DFT results

According to HSE06@PBE, a freestanding sheet of MoWTe4 (Pmma) (2-layer stack) has a computed smallest direct gap of 1.423 eV. At the GGA-PBEsol level, cubic lanthanum oxide fluoride (F-43m) shows a computed smallest direct gap of 4.916 eV. According to GLLB-SC, a freestanding sheet of δ-gallium(II) selenide (1-layer slab) has a computed smallest direct gap of 3.416 eV. Experimentally, GaSe (P63mc) has a band gap of 3.0 eV (film, 2 layers, 77 K, scanning tunnelling spectroscopy). According to HSE06+D3(BJ), Al2Ga2InAs5 (R3m) has a computed smallest direct gap of 0.956 eV. According to PBE0@PBE, a freestanding sheet of alpha-germanium monoselenide (4-layer stack) has a computed smallest direct gap of 2.091 eV. In the lab, GeSe (Pnma) shows a smallest direct gap of 1.52 eV (nanostructure, 4 layers, diffuse reflectance). According to HSEsol, a freestanding sheet of Sb4SSe2Te3 (Cm) (2-layer stack) has a computed smallest direct gap of 0.448 eV. At the HSEsol level, a (110) thin film of indium(III) arsenide (thickness ~9 Å, Sb replacing the outermost As atoms) shows a computed smallest direct gap of 1.262 eV. At the HSE level, lanthanum yttriate(001) (C2/m) (22.9 Å thin film) shows a computed smallest direct gap of 4.801 eV. According to GGA-PBE, ZnCd2SSe2(100) (I-4m2) (8.4 Å thin film) has a computed smallest direct gap of 1.490 eV. At the GGA-PBEsol level, BeZnSTe (Cm) shows a computed smallest direct gap of 1.786 eV. According to HSE06@PBE, Hg2MgTe3(100) (I-4m2) (9.2 Å thin film) has a computed smallest direct gap of 1.663 eV. According to r²SCAN, gallium orthoniobate (C2/m) has a computed smallest direct gap of 4.249 eV. According to r²SCAN, MgGaInO4(11-20) (R3m) (8.4 Å thin film) has a computed smallest direct gap of 2.320 eV. At the HSE06@PBE level, rutile germanium oxide(100) (P42/mnm) (8.9 Å thin film) shows a computed smallest direct gap of 3.965 eV. Experimentally, bulk GeO2 (rutile, P42/mnm) has a band gap of 4.68 eV. At the r2SCAN+rVV10 level, Al2SeS (R3m) shows a computed smallest direct gap of 2.800 eV. At the HSE06@PBE level, the (001) surface of ZrOS (P213) (11.4 Å film) shows a computed smallest direct gap of 3.209 eV. According to HSEsol, α-cristobalite silicon dioxide(001) (7.1 Å thin film) has a computed smallest direct gap of 5.250 eV. Experimentally, bulk SiO2 (P42/mnm) has an optical gap of 8.75 eV (single crystal, 290 K, optical absorption threshold). At the MS2 level, wurtzite aluminium nitride(10-10) (P63mc) (8.1 Å thin film) shows a computed smallest direct gap of 2.817 eV. As measured, bulk AlN (2H, P63mc) has a band gap of 6.2 eV (300 K). At the GGA-PBE level, the (100) surface of θ-Al2O3 (C2/m) (11.6 Å film) shows a computed smallest direct gap of 4.373 eV. Measurements on bulk Al2O3 (α, R-3c) find a band gap of 8.8 eV (direct). At the GGA-PBEsol level, Al4N3F3 (C2) shows a computed smallest direct gap of 2.970 eV. According to HSE, rock salt lithium chloride(110) (Fm-3m) (5.4 Å thin film) has a computed smallest direct gap of 5.756 eV. Experimentally, bulk LiCl (rock salt, Fm-3m) has a band gap of 9.4 eV (mostly low-temperature values). According to GGA-PBE, B2NP(11-20) (P3m1) (10.1 Å thin film) has a computed smallest direct gap of 0.810 eV. According to revPBE, SnRbCsF6 (P3m1) has a computed smallest direct gap of 5.585 eV. At the PBE0@PBE level, rock salt rubidium chloride(001) (9.8 Å thin film) shows a computed smallest direct gap of 6.780 eV. When bulk RbCl (Fm-3m) is measured, the band gap is 8.3 eV.